Computed values

PBEsol predicts that CdMgSSe in P3m1, trigonal has a lattice constant a of 4.170 angstrom, a unit-cell edge length c of 6.733 angstrom, a ρ of 4.058 g/cm3, a mean NN distance of 2.497 angstrom and a minimum atomic pair distance r_min of 2.448 angstrom.
PBE predicts that RuCuAl in Fmmm has a lattice constant a of 4.692 angstrom, a unit cell dimension b of 7.691 angstrom and a unit-cell edge length c of 9.128 angstrom.
r2SCAN predicts that the bismuth silicide BiSi15 in P1, triclinic (middle pair) has a lattice constant a of 9.175 angstrom, a unit cell dimension b of 9.202 angstrom, a unit-cell edge length c of 10.21 angstrom and a shortest Bi···Bi pair distance d_min of 3.550 angstrom.
PBEsol gives rock-salt NaCl a lattice constant a of 5.594 angstrom. Experimentally, it has a = 5.64 Å (298 K).